First-principles data

Zr3W3Ge2Si (space group P-62m); LDA (remark: doubtful: it includes the strain energy of another functional's geometry); ΔE_f: -0.51 eV per atom
CdZnPb2As4 (space group I-4), at the lattice parameters of MgZnPb2As4; r2SCAN; average nearest-neighbour interatomic distance: 2.548 Å; ⟨d⟩ from the Cd site to its 4 NNs: 2.633 Å
TiAu4 (space group I4/m); PBEsol; average volume per atom: 16.5 Å^3/atom
HfPtRhIn (space group F-43m); HSE06 (remark: without LO-TO splitting); highest phonon wavenumber at q = 0 (without LO–TO splitting): 161 cm^-1
Li2PtO2 (space group Immm); TASK; calculated min. direct gap: 2.744 eV
HfSi2GeO8 (space group Cmm2); HSE06; average volume per atom: 9.3 Å^3/atom
Ag3Ga (space group Pm-3m), +1.6% (111) biaxial strain, out-of-plane dimension fixed; HSE06; frequency of the lowest Γ-point optical mode (negative values denote imaginary frequencies): 75.74 cm^-1
Y4NS3 (space group Cmmm); HSE06 (remark: without LO-TO splitting); highest phonon wavenumber at q = 0 (without LO–TO splitting): 351 cm^-1
TiPt2Se5Te (space group Cm), at 3 GPa; r²SCAN+D3(BJ); longest center-to-vertex distance in the Te coordination polyhedron: 2.859 Å; volume change: -6.914 %
Pt3S4Se2 (space group P3m1); LDA (remark: doubtful: it includes the strain energy of another functional's geometry); ΔE_f: -0.47 eV per atom
NbZr3C4 (space group Pmmm); LDA; average DOS within approximately ±0.2 eV of the Fermi level: 0.244 states/eV per atom
Ag4Si (space group Cmmm); HSE06; calculated E_gap: 0.00 eV
cesium calcium iodide (space group Cmcm); PBEsol; m_h* (harmonic average over directions): 0.856 m_e; polycrystalline shear modulus in the Voigt-Reuss-Hill approximation: 7.40 GPa; VRH-averaged elastic modulus E: 19.09 GPa; Poisson's ratio ν_H in the Hill approximation: 0.290; polycrystalline longitudinal sound velocity: 2.400 km/s
lithium peroxide (space group P-62m), at 9 GPa; PET-OMat-S (machine-learned potential); average volume per atom: 7.6 Å^3/atom [expt.: LiO (P63/mmc) at ambient pressure: volume = 8.37 Å³/atom (diffraction)]
In2Mg (space group I4/mcm); PBEsol; frequency of the lowest Γ-point optical mode (negative values denote imaginary frequencies): 22.38 cm^-1
O1-nickel dioxide (space group P-3m1), shear strain of +3% between the [11-20] and [0001] directions; r2SCAN; calculated E_gap: 1.16 eV